When In2GaAlAs4 (I-4) is calculated with r²SCAN, the volume is 25.4 Å³/atom.
Experimentally, ZrOS (P213) has a volume of 15.40 Å³/atom (diffraction). When tetragonal zirconium oxysulfide (P4/nmm, No. 129) is calculated with OFR2, the volume is 13.6 Å³/atom.
When Sr4ZnO5 (I4/mmm) is calculated with r²SCAN (remark: without LO-TO splitting), the highest zone-center phonon is 654 cm-1.
When AgFe2IO6 (R3) is calculated with HISS, the theoretical band gap is 4.12 eV.
We ran PET-OMat-S (machine-learned potential) on Sc2CrAuC (P4/mmm, No. 123) (pressurized to 4 GPa) (remark: without LO-TO splitting) and found that its highest zone-center phonon is 683 cm-1.
When BaIrNiAu (R3m, No. 160) is calculated with PBEsol, the elastic constant C13 is 27.36 GPa, the elastic constant C33 is 120.2 GPa, the elastic constant C44 is 6.69 GPa, the Drude plasma energy (mean over directions) is 3.158 eV, the Drude plasma energy (in the basal plane) is 3.690 eV and the Drude plasma energy (along c) is 1.641 eV.
We ran HSE06 on BaCa2S3 (P-3m1) and found that its electron effective mass is 0.43 m_e.
We ran PBEsol on Rb2InBiI6 (R3, No. 146) (remark: without LO-TO splitting) and found that its highest zone-center phonon is 107 cm-1.